How well do first-principles methods describe CePdSn (Pnma)?

Volume: calculated: r2SCAN meta-GGA 23.76 Å³/atom | lab: 23.61 Å³/atom (diffraction)